Simulation summary

CdHgSeTe (P3m1), neutral Hg vacancy, 36-atom cell, μi = μi(pure element) / DFT-r2SCAN / E_form: 2.07 eV
GeBiSbTe4, neutral Te vacancy (next to 3 Ge) in a sheet, 28-atom cell / DFT-PBEsol (remark: doubtful) / ionization potential (IP): 4.58 eV
CuPt-ordered InAlP₂ (R3m), (112̄0) facet, 8.0 Å thick layer / DFT-PBE (remark: doubtful: it includes the strain energy of another functional's geometry) / surface energy γ: 0.68 J m-2
In2SeS (Pmn21) / BLYP+D3 (remark: doubtful: it includes the strain energy of another functional's geometry) / heat of formation: -0.74 eV/atom
CuPt-ordered In₂PAs / DFT-PBEsol / cell length a: 4.231 Å / c: 20.74 Å / D_calc: 5.199 g/cm^3 / average nearest-neighbor distance: 2.570 Å / min. internuclear distance: 2.549 Å
GaAlN2 (Pmn21), (100) surface, 7.9 Å film / PET-MAD-S 1.6 (machine-learned potential) / surface energy γ: 2.21 J m-2
Cs₂KRbS₆ (Cm), (010) facet, 7.6 Å thick layer / DFT-PBEsol / conduction band minimum below the vacuum level: 2.71 eV
TaNbP₂ (Cm) / PET-OMat-S (machine-learned potential) / Voigt–Reuss–Hill shear modulus: 112.1 GPa / Hill Young's modulus EH: 282.7 GPa / ν_VRH: 0.262 / longitudinal wave velocity of the polycrystalline aggregate: 6.319 km/s / isotropic aggregate VS: 3.591 km/s / θD from elastic constants: 471.3 K
InGaSe₂, 2D slab / HSE03 (remark: doubtful) / conduction band minimum below the vacuum level: 3.45 eV
cadmium gallium sulfide (C2) / DFT-r2SCAN / CBM effective mass: 0.24 m_0; vs experimental value: CdGa2S4 (I-4): electron mass 0.19 m_e (single crystal, in the basal plane, 10 K, analysis of measured exciton spectra)
TbYZr₂Ru₄Cu₄ (P3m1) / DFT-PBEsol / D_calc: 9.372 g/cm^3 / average nearest-neighbor distance: 2.680 Å / cell length a: 5.149 Å / c: 8.402 Å / Y–neighbour distance averaged over the 16 closest atoms: 3.076 Å / Tb–neighbour distance averaged over the 16 closest atoms: 3.075 Å
Mg₆AlSn (P6̄m2), substitutional Ag on the Mg site (site 2 of 2), site fraction 1/18 / SevenNet-0 (machine-learned potential) / energy of substitution: -0.23 eV
TaCo₂Cu (P3m1), (112̄0) facet, 8.0 Å thick layer / DFT-PBEsol / vacuum work function: 4.46 eV
MgNiO2 (C2/m), neutral O vacancy (next to 2 Mg and 4 Ni), 24-atom cell, from the pure elements / DFT-PBE (remark: doubtful) / E_form: 3.46 eV
In₂NAs (R3m), (112̄0) facet, 3.9 Å thick layer / DFT-r2SCAN / conduction band minimum below the vacuum level: 3.82 eV
PbCdSeTe (R3m), (112̄0) facet, 8.7 Å thick layer / DFT-PBE / average nearest-neighbor distance: 2.703 Å / slab thickness between the outermost nuclei: 7.911 Å / min. internuclear distance: 2.576 Å
stishovite (SiO2) (P42/mnm), (001) surface, 8.1 Å film / r²SCAN+D3(BJ)-ATM / surface energy γ: 2.99 J m-2; vs experimental value: SiO2 (phase not stated): mean surface energy 0.2577 J/m² (powder, filler surface in air, sum of dispersion and polar components, gravimetric wetting measurement)
Na4Ag4Se2TeS (I4mm) / DFT (LDA) / mean atomic volume: 20.6 Å3/atom
Pb₅S₄Te (R3̄m), (112̄0) facet, 4.3 Å thick layer / optB86b-vdW / conduction band minimum below the vacuum level: 3.37 eV
C15 ZrMo₂ (Fd3̄m), neutral Zr vacancy, supercell of 24 atoms / vdW-DF-cx / density of states N(E) averaged over approximately EF ± 0.4 eV: 0.873 states/eV per atom
rubidium hexafluorostannate(IV) (P3̄m1), (101̄0) facet, 21.4 Å thick layer / DFT-PBE / ionization potential (IP): 7.42 eV
Sn₃S₄Se₂ (P3̄m1) / DFT (LDA) (remark: doubtful: it includes the strain energy of another functional's geometry) / heat of formation: -0.45 eV/atom
half-Heusler LuPtBi, neutral antisite Bi on the Pt sublattice, 24-atom cell, μi = μi(pure element) / DFT (LDA) / E_form: 5.64 eV
PtSeTe (P3m1), sheet, 4 layers / rev-vdW-DF2 / density of states N(E) averaged over approximately EF ± 0.2 eV: 0.321 states/eV per atom
ZrSSe (P3m1), sheet, 3 layers / DFT (LDA) (remark: doubtful) / conduction band minimum below the vacuum level: 5.45 eV
AlInGa4P4As2 (Cm), (010) surface, 11.9 Å film / PET-MAD-S 1.6 (machine-learned potential) / surface energy γ: 0.83 J m-2
hafnium zirconate (Pmmn), (010) facet, 5.4 Å thick layer / HSE06@PBE / ionization potential (IP): 5.90 eV
vysotskite (palladium monosulfide) / DFT-PBE / cell length a: 6.521 Å / c: 6.678 Å; vs experimental value: a = 6.43, c = 6.63 Å (tetragonal)
Ba₂CuO₂Te (P4/mmm), neutral O vacancy, 24-atom cell, μi = μi(pure element) / MACE-MPA-0 (machine-learned potential) / E_form: 2.65 eV
scheelite-type strontium molybdate(VI) (I4₁/a), (001) facet, 6.1 Å thick layer / DFT-PBE / conduction band minimum below the vacuum level: 3.27 eV
AlTaN₂O (Cc), substitutional W on the Ta site, site fraction 1/6 / DFT-r2SCAN / calculated largest Eg near the Fermi energy: 2.257 eV / calculated E_gap (HOMO-LUMO): 0.908 eV
CrB (Cmcm), Cu substituting for Cr, 1 in 12 / DFT-PBEsol / energy of substitution: 1.97 eV